First-principles data

* Pt₃Rh (space group Pm-3m): vdW-DF (remark: without LO-TO splitting) highest-frequency Γ mode without LO–TO splitting 183 1/cm
* MgPbSe₂Te₂Zn₂ (space group Cm), at the lattice parameters of PbZn₂CdSe₂Te₂: DFT (r2SCAN) (remark: doubtful: this method may have relaxed the cell to another structure than the given one; without LO-TO splitting) highest-frequency Γ mode without LO–TO splitting 296 1/cm
* H₄SY₂ (space group R-3m): DFT (r2SCAN) (remark: without LO-TO splitting) highest-frequency Γ mode without LO–TO splitting 1262 1/cm
* white P (space group P-1), P = 1 GPa: rVV10 (remark: without LO-TO splitting) highest-frequency Γ mode without LO–TO splitting 583 1/cm; vs measured: P (orthorhombic A17 black phosphorus, Cmce) at ambient pressure: highest zone-centre phonon 467 cm⁻¹ (Raman)
* Co₂FeMnN (space group P4/mmm): DFT (r2SCAN) (remark: without LO-TO splitting) highest-frequency Γ mode without LO–TO splitting 676 1/cm
* Ba₄C₂CuLiO₁₀ (space group I-42m): DFT (r2SCAN) (remark: without LO-TO splitting) highest-frequency Γ mode without LO–TO splitting 1457 1/cm
* CoMn₂Sn (space group F-43m): hybrid DFT (HSE06) (remark: without LO-TO splitting) highest-frequency Γ mode without LO–TO splitting 241 1/cm
* Ti2VMoN2 (space group Imm2), -1% uniaxial strain along [001]: DFT (r2SCAN) (remark: without LO-TO splitting) highest-frequency Γ mode without LO–TO splitting 654 1/cm
* HfPdAl2 (space group P4/mmm), on the lattice of HfPdGa2: HISS (remark: without LO-TO splitting) highest-frequency Γ mode without LO–TO splitting 334 1/cm
* MnTaV₂ (space group Immm): hybrid DFT (HSE06) (remark: without LO-TO splitting) highest-frequency Γ mode without LO–TO splitting 326 1/cm
* Li₃O₄U (space group I4/mmm), +2% axial strain in the [100] direction: DFT (r2SCAN) (remark: doubtful; without LO-TO splitting) highest-frequency Γ mode without LO–TO splitting 608 1/cm
* HSbSrZn (space group P3m1): MACE-MPA-0 (machine-learned potential) (remark: without LO-TO splitting) highest-frequency Γ mode without LO–TO splitting 1189 1/cm
* OsP₄Si₄ (space group P1): DFT (r2SCAN) (remark: without LO-TO splitting) highest-frequency Γ mode without LO–TO splitting 530 1/cm
* ordered GeS₀.₅SeTe₀.₅ (space group P3m1): DFT (LDA) (remark: without LO-TO splitting) highest-frequency Γ mode without LO–TO splitting 336 1/cm
* OScZr (space group P4/nmm): SevenNet-0 (machine-learned potential) (remark: without LO-TO splitting) highest-frequency Γ mode without LO–TO splitting 468 1/cm
* hcp Ru (space group P6₃/mmc), +1.5% axial strain in the [11-20] direction: DFT (r2SCAN) (remark: without LO-TO splitting) highest-frequency Γ mode without LO–TO splitting 259 1/cm
* F₆MgPd (space group R-3), at the lattice parameters of PdZnF₆: PET-OMAD-S (machine-learned potential) (remark: without LO-TO splitting) highest-frequency Γ mode without LO–TO splitting 588 1/cm
* AlCaOY₂ (space group P4/mmm): DFT-PBEsol (remark: without LO-TO splitting) highest-frequency Γ mode without LO–TO splitting 412 1/cm
* Ni₂Ti (space group Fd-3m): PET-OMat-S (machine-learned potential) (remark: without LO-TO splitting) highest-frequency Γ mode without LO–TO splitting 409 1/cm
* AuH₅Rb₂ (space group I4mm), under biaxial strain of +3.6% in the (001) plane, other dimensions fixed: DFT (r2SCAN) (remark: without LO-TO splitting) highest-frequency Γ mode without LO–TO splitting 2066 1/cm
* FeIr₂Rh (space group I-4m2), P = 2 GPa: DFT (r2SCAN) (remark: without LO-TO splitting) highest-frequency Γ mode without LO–TO splitting 217 1/cm
* Li7TaO6 (space group R3), +1.2% uniaxial strain along [0001]: DFT (r2SCAN) (remark: without LO-TO splitting) highest-frequency Γ mode without LO–TO splitting 753 1/cm
* Sr2ZnO2Br2 (space group C2/m): MACE-MPA-0 (machine-learned potential) (remark: without LO-TO splitting) highest-frequency Γ mode without LO–TO splitting 659 1/cm
* AlO₄P (space group P2₁): DFT (r2SCAN) (remark: without LO-TO splitting) highest-frequency Γ mode without LO–TO splitting 1265 1/cm